Calculated properties

With HSE06+D3, we obtain for rock-salt VO a V/N of 9.4 A^3/atom. Experiment gives VO (Fm-3m) a volume of 8.74 Å³/atom (diffraction).
Calculations on LaNiC₂ (Amm2, #38) with revPBE yield a V/N of 14.2 A^3/atom.
Calculations on Li₃Al₂ (R-3m, #166) with rev-vdW-DF2 yield a V/N of 16.0 A^3/atom.
With PBE+D3, we obtain for CuN3 (I41/a) a V/N of 12.9 A^3/atom.
Calculations on CdCl₂ (R-3m, #166) with r²SCAN yield a V/N of 26.1 A^3/atom. When it is measured, the volume is 24.94 Å³/atom (diffraction).
Calculations on rock-salt CsH (Fm-3m, #225) with optB88-vdW yield a V/N of 31.1 A^3/atom. In the lab, it shows a volume of 32.40 Å³/atom (diffraction).
With LAK, we obtain for HoPO4 (I41/amd) a V/N of 11.9 A^3/atom. In the lab, it shows a volume of 11.86 Å³/atom (diffraction).
Calculations on Cs₂ZnGe₃S₈ (P2₁/c, #14) with revPBE+D3 (remark: it relaxed far from the starting structure) yield a V/N of 26.9 A^3/atom. In experiments on it, the volume is 27.55 Å³/atom (293 K, diffraction).
With SCAN, we obtain for Pb₇Bi₄Se₁₃ (C2/m, #12) a V/N of 29.5 A^3/atom. In the lab, it shows a volume of 28.43 Å³/atom (100 K, diffraction).
Calculations on A15 Mo3Al (Pm-3n) with MACE-MPA-0 (a learned potential that was trained on PBE), at its own relaxed structure and not DFT's yield a V/N of 15.3 A^3/atom.
With LDA, we obtain for alpha-MgH₂ (P4₂/mnm, #136) a V/N of 9.7 A^3/atom. In the lab, it shows a volume of 10.27 Å³/atom (diffraction).
Calculations on α-quartz-type GaAsO₄ with MS2 yield a V/N of 13.8 A^3/atom. In experiments on it, the volume is 13.61 Å³/atom (173 K, diffraction).